PBEsol predicts that Ti2N2O (C2/m) (on the lattice of Hf2N2O) has a softest optical mode frequency at q = 0 (negative if unstable) of -211.5 cm-1.
PBEsol predicts that ZrTiZn (I4mm) (remark: without LO-TO splitting) has a highest phonon wavenumber at q = 0 (without LO–TO splitting) of 246 cm-1.
MACE-MPA-0 (machine-learned potential) predicts that Cd$_{2}$InPN$_{4}$ (Pmn2$_{1}$) has a B$_{0}$ of 115 GPa.
BEEF-vdW gives W4SiC2P (P-6m2) a calculated band gap of 0.00 eV.
PBEsol gives ReB2-type OsB$_{2}$ a softest optical mode frequency at q = 0 (negative if unstable) of 132.3 cm-1, a ρ$_{ab}$ (phonon-limited, 300 K) of 59.40 μΩ·cm, a phonon-limited resistivity along the c axis at 300 K of 26.46 μΩ·cm, a λ$_{ep}$ of 0.623 and an electron mean free path at 300 K of 3.991 nm. Experimentally, OsB2 (orthorhombic, Pmmn) has a resistivity of 36 μΩ cm (ceramic, 300 K, four-probe ac resistivity) and an electron–phonon coupling constant of 0.41 (ceramic, by McMillan's formula, heat capacity and Tc).
r2SCAN predicts that Mg$_{2}$HfO$_{4}$ (C2/m) has an average volume per atom of 12.6 Å³ per atom.
r2SCAN gives GaAl$_{2}$NP$_{2}$ (P3m1) (under biaxial strain of -0.5% in the (0001) plane) an average volume per atom of 16.8 Å³ per atom.
MACE-MPA-0 (machine-learned potential) gives MgZn$_{2}$Se$_{3}$ (P$\bar{3}$m1) a B$_{0}$ of 68 GPa.
r2SCAN gives cubic SrCl$_{2}$ (under biaxial strain of +2.4% in the (111) plane) a strain-induced change in total energy of 3.915 meV atom⁻¹ and an average in-plane normal stress (+ tensile, − compressive) of 1.021 GPa.
GW (G0W0 from HSE06) gives RbScSe$_{2}$ (P$\bar{3}$m1) (same cell size and shape as KScSe$_{2}$) a calculated band gap of 3.24 eV.
r2SCAN predicts that Mg$_{2}$GeSiN$_{4}$ (I$\bar{4}$) has an average volume per atom of 11.1 Å³ per atom.
r2SCAN predicts that NaAlPoTe (Ima2) has a mean nearest-neighbour (NN) distance of tellurium for a coordination number of 2 of 2.654 angstrom.
PBEsol gives CaScPt2 (Amm2) an average DOS within approximately ±0.4 eV of the Fermi level of 0.516 states/eV per atom and a highest zone-center phonon frequency of the computed cell of 237.8 cm-1.
rev-vdW-DF2 predicts that CaSb$_{2}$S$_{4}$ (R$\bar{3}$m) has an average volume per atom of 24.2 Å³ per atom.
r2SCAN gives TiGaAs (P4/nmm) an intrinsic resistivity at 300 K of 44.5 μΩ·cm.
LDA predicts that CsKScBiSe$_{4}$ (P2/m) has an average volume per atom of 28.1 Å³ per atom.
SevenNet-0 (machine-learned potential) predicts that Tl$_{2}$HgSiSe$_{4}$ (I$\bar{4}$2m) has an average volume per atom of 28.8 Å³ per atom.
r2SCAN predicts that HfIr$_{2}$Si$_{2}$ (I4/mmm) has a density ρ of 13.43 g/cm^3, a nearest-neighbor distance averaged over all atoms of 2.461 angstrom, an a of 3.956 angstrom, a unit-cell parameter c of 9.784 angstrom and an average Ir-site bond length (4 nearest neighbors) of 2.373 angstrom.
rSCAN gives Ti4AlSiC2 (P-6m2) an average volume per atom of 13.3 Å³ per atom.
r2SCAN predicts that chalcopyrite AgGaS$_{2}$ (I$\bar{4}$2d) ([110] axis strained uniaxially by -1.2%) (remark: without LO-TO splitting) has a highest phonon wavenumber at q = 0 (without LO–TO splitting) of 360 cm-1. Experiment gives unstrained AgGaS2 (I-42d) a highest zone-centre phonon of 368 cm⁻¹ (a transverse E mode).
LDA predicts that Y4Hg3Zn (P4/mmm) (at 8 GPa) has an average DOS within approximately ±0.2 eV of the Fermi level of 1.092 states/eV per atom.
SevenNet-l3i5 (machine-learned potential) gives SrIrGa$_{3}$ (I4mm) a ΔE$_{f}$ of -0.53 eV/atom.
rVV10 predicts that Sn$_{3}$GeSe$_{4}$ (Pm) (uniaxially strained by -2.25% along [010], zero transverse strain) has a calculated smallest direct gap of 0.843 eV.
HSE06 predicts that PtRhCuAl (P42/mmc) has a calculated band gap of 0.00 eV.